DFT results

1. PtGaAgZn [P4mm]: DFT (PBEsol) lowest q = 0 optical phonon frequency ν_opt (minus sign if imaginary) 58.96 cm^-1
2. Ti₂ZrHfAs₂ [I4mm, No. 107], under 10 GPa: DFT (PBEsol) lowest q = 0 optical phonon frequency ν_opt (minus sign if imaginary) 114.0 cm^-1
3. Li2Zn2AsP [Cm], -1.2% uniaxial strain along [100]: r2SCAN meta-GGA lowest q = 0 optical phonon frequency ν_opt (minus sign if imaginary) 89.58 cm^-1, ⟨ε∞⟩ 10.66, directionally averaged long-wavelength refractive index 3.265
4. BiAlNb₆ [Pm3̄, No. 200]: DFT (PBEsol) lowest q = 0 optical phonon frequency ν_opt (minus sign if imaginary) 95.91 cm^-1
5. CuTiHf [I4mm, No. 107], +1.5% [100] uniaxial strain: r2SCAN meta-GGA lowest q = 0 optical phonon frequency ν_opt (minus sign if imaginary) 137.7 cm^-1
6. H₃SBr [R3m, No. 160], +3% [11̄00] uniaxial strain, lateral dimensions fixed: r²SCAN+D3(BJ) (remark: doubtful: it relaxed to a cell whose proportions differ from the given one's by over 8%) lowest q = 0 optical phonon frequency ν_opt (minus sign if imaginary) 93.02 cm^-1
7. α-SnS [Pnma], -2.4% biaxial strain in the (010) plane: DFT (PBEsol) (remark: doubtful: it relaxed to a cell whose proportions differ from the given one's by over 8%) lowest q = 0 optical phonon frequency ν_opt (minus sign if imaginary) 40.28 cm^-1, mean κ_lat (T = 300 K) 2.343 W m⁻¹ K⁻¹, isotropic average of the lattice thermal conductivity tensor at 300 K in the absence of isotopic disorder 2.380 W m⁻¹ K⁻¹ [expt.: unstrained SnS (Pnma): thermal conductivity 1.23 W/(m K) (polycrystal, 295 K, less the electrons' part, laser flash)]
8. Zn₃NaKO₄ [Cm, No. 8]: DFT (PBEsol) lowest q = 0 optical phonon frequency ν_opt (minus sign if imaginary) 93.98 cm^-1
9. Lu₂MgO₄ [Imma, No. 74]: PET-OMAD-S (machine-learned potential) lowest q = 0 optical phonon frequency ν_opt (minus sign if imaginary) -38.37 cm^-1
10. Hg₃MgS₂Se₂ [R3m, No. 160]: r2SCAN meta-GGA lowest q = 0 optical phonon frequency ν_opt (minus sign if imaginary) -117.9 cm^-1
11. TiHfMg₂O₆ [R3, No. 146], -1.5% [0001] uniaxial strain: DFT (PBEsol) lowest q = 0 optical phonon frequency ν_opt (minus sign if imaginary) 189.6 cm^-1, ⟨ε∞⟩ 4.755, directionally averaged long-wavelength refractive index 2.181, signed birefringence (nε − nω) -0.064
12. InV₄C₂Sb [P6̄m2, No. 187]: SevenNet-0 (machine-learned potential) lowest q = 0 optical phonon frequency ν_opt (minus sign if imaginary) 57.80 cm^-1
13. NaInO2 [I-42d]: PET-OMat-S (machine-learned potential) (remark: doubtful: it relaxed to a cell whose proportions differ from the given one's by over 8%) lowest q = 0 optical phonon frequency ν_opt (minus sign if imaginary) 137.3 cm^-1
14. GaInAs₂O₈ [P1̄, No. 2], in the InGaSb₂O₈ lattice: r2SCAN meta-GGA lowest q = 0 optical phonon frequency ν_opt (minus sign if imaginary) -65.80 cm^-1
15. InGa₂AsSb₂ [Imm2, No. 44]: PET-MAD-S 1.6 (machine-learned potential) lowest q = 0 optical phonon frequency ν_opt (minus sign if imaginary) 50.35 cm^-1
16. SnSiSe4 [I-4]: rev-vdW-DF2 lowest q = 0 optical phonon frequency ν_opt (minus sign if imaginary) 54.76 cm^-1